Calculated properties

Q: What does r²SCAN give for IrAl7 [Cmmm]?
A: The electrical resistivity at 300 K is 14 micro-ohm cm.

Q: What does r²SCAN give for TiWCu [P4/nmm] (+3.6% biaxial strain in the (110) plane, other dimensions held)?
A: The electrical resistivity at 300 K is 19 micro-ohm cm.

In the lab, NbB2 (P6/mmm) shows a resistivity of 12 μΩ cm (293 K).
Q: What does r²SCAN give for hexagonal niobium diboride?
A: The electrical resistivity at 300 K is 10 micro-ohm cm.

Task: estimate the r²SCAN result for TaNi2Si2 [I4/mmm] (cell parameters taken from HfNi2Si2).
Answer: electrical resistivity at 300 K 29 micro-ohm cm

Task: estimate the r²SCAN result for LaScOs [P4/nmm].
Answer: electrical resistivity at 300 K 46 micro-ohm cm

Q: What does r²SCAN give for Mo2CuRh [I4/mmm] (remark: doubtful)?
A: The electrical resistivity at 300 K is 61 micro-ohm cm.

Task: estimate the r²SCAN result for InTi2Mo [P4/mmm].
Answer: electrical resistivity at 300 K 37 micro-ohm cm

Q: What does r²SCAN give for La2Al3Sn [Pmm2]?
A: The electrical resistivity at 300 K is 42 micro-ohm cm.

Q: What does r²SCAN give for Ti4CAs2N [P-3m1] (cell parameters taken from Ti4CSb2N)?
A: The electrical resistivity at 300 K is 63 micro-ohm cm.

Q: What does r²SCAN give for Ti2MoZn [Fm-3m]?
A: The electrical resistivity at 300 K is 37 micro-ohm cm.

Q: What does r²SCAN give for CaMg [Pm-3m]?
A: The electrical resistivity at 300 K is 8 micro-ohm cm.

Task: estimate the PBEsol result for BaCuAl3 [I4mm].
Answer: electrical resistivity at 300 K 23 micro-ohm cm

Task: estimate the r²SCAN result for HfZrSnC [P-3m1] (remark: doubtful).
Answer: electrical resistivity at 300 K 17 micro-ohm cm

In the lab, unstrained YNi2B2C (I4/mmm) shows a resistivity of 36 μΩ cm (single crystal, 300 K).
Q: What does PBEsol give for yttrium nickel borocarbide [I4/mmm] ((100) plane strained biaxially by +2.4%, remaining dimensions unchanged)?
A: The electrical resistivity at 300 K is 36 micro-ohm cm.

In experiments on ZrC (Fm-3m), the resistivity is 63 μΩ cm (fcc, pyrolytic deposit).
Task: estimate the r²SCAN result for rock-salt ZrC [Fm-3m].
Answer: electrical resistivity at 300 K 18 micro-ohm cm

Q: What does r²SCAN give for Ir2Pt [Immm]?
A: The electrical resistivity at 300 K is 9 micro-ohm cm.

Q: What does PBEsol give for ZrPdAl2 [Cmcm]?
A: The electrical resistivity at 300 K is 25 micro-ohm cm.

Q: What does PBEsol give for NbIrCo2 [P4/mmm] (-1.6% biaxial strain parallel to (110))?
A: The electrical resistivity at 300 K is 12 micro-ohm cm.

Task: estimate the PBEsol result for TaAu3Al2 [P4/mmm].
Answer: electrical resistivity at 300 K 18 micro-ohm cm

Q: What does r²SCAN give for Cu2Au [Immm]?
A: The electrical resistivity at 300 K is 3 micro-ohm cm.

Task: estimate the r²SCAN result for V4In2CO [P-3m1].
Answer: electrical resistivity at 300 K 63 micro-ohm cm

Task: estimate the r²SCAN result for MgIrZn [I4mm].
Answer: electrical resistivity at 300 K 11 micro-ohm cm

Q: What does PBEsol give for VRh [Cmcm]?
A: The electrical resistivity at 300 K is 55 micro-ohm cm.

Task: estimate the PBEsol result for Ru2PtNi [P4mm].
Answer: electrical resistivity at 300 K 13 micro-ohm cm

Q: What does PBEsol give for Ti2WAl3 [R-3m]?
A: The electrical resistivity at 300 K is 50 micro-ohm cm.

Q: What does PBEsol give for ReIr3 [P63/mmc]?
A: The electrical resistivity at 300 K is 19 micro-ohm cm.

Q: What does r²SCAN give for Pd3MgCu2 [P-3m1]?
A: The electrical resistivity at 300 K is 3 micro-ohm cm.

Task: estimate the r²SCAN result for LaRuNi [Imma].
Answer: electrical resistivity at 300 K 33 micro-ohm cm

Task: estimate the r²SCAN result for Co3PtSi4 [R3].
Answer: electrical resistivity at 300 K 45 micro-ohm cm

Q: What does PBEsol give for YNiCuSi2 [I-4m2]?
A: The electrical resistivity at 300 K is 10 micro-ohm cm.

Task: estimate the r²SCAN result for YCo2B2 [Fddd].
Answer: electrical resistivity at 300 K 35 micro-ohm cm

Task: estimate the r²SCAN result for Lu2NO [R-3m].
Answer: electrical resistivity at 300 K 14 micro-ohm cm